According to r2SCAN+rVV10, rock-salt tin(II) selenide (remark: doubtful: it includes the strain energy of another functional's geometry) has an energy of formation of -0.4 eV per atom. As measured, SnSe (Pnma) has a formation enthalpy of -88.7 kJ/mol (298.15 K).
At the DFT (PBE) level, Ag1 F4 Lu1 (R-3m) (remark: doubtful) shows an energy of formation of -2.9 eV per atom.
At the DFT (PBE) level, C5 Mo2 Ta2 W1 (P3m1) (remark: doubtful: it includes the strain energy of another functional's geometry) shows an energy of formation of -0.2 eV per atom.
According to LAK, Ge1 Pd4 Si1 (Pmn21) (remark: doubtful: it includes the strain energy of another functional's geometry) has an energy of formation of -0.5 eV per atom.
According to DFT (PBEsol), Au1 Bi1 Sr1 (P63/mmc) (remark: doubtful: it includes the strain energy of another functional's geometry) has an energy of formation of -0.7 eV per atom.
According to r2SCAN meta-GGA, BaCu2PAs (P4mm) has an energy of formation of -0.4 eV per atom.
At the DFT (PBEsol) level, MgZnO2 (R3m) shows an energy of formation of -2.1 eV per atom.
At the DFT (PBEsol) level, O5 W1 Zr1 (I4mm) shows an energy of formation of -2.6 eV per atom.
According to DFT (PBE), δ-CsPbI3 (Pnma) (remark: doubtful: it includes the strain energy of another functional's geometry) has an energy of formation of -1.2 eV per atom. As measured, CsPbI3 (Pnma) has a formation enthalpy of -538.9 kJ/mol, or -1.117 eV/atom (solution calorimetry in DMSO).
According to RPBE, Ca3SSe2 (P-6m2) (P-6m2 order with 25% unlike pairs) (remark: doubtful: it includes the strain energy of another functional's geometry) has an energy of formation of -1.9 eV per atom.
At the DFT (PBE) level, Cd2 Te3 Zn1 (P3m1) (P3m1 ordering, 33% unlike pairs) shows an energy of formation of -0.4 eV per atom.
At the DFT (PBEsol) level, Ba2 O6 Re1 Ti1 (Fm-3m) shows an energy of formation of -2.7 eV per atom.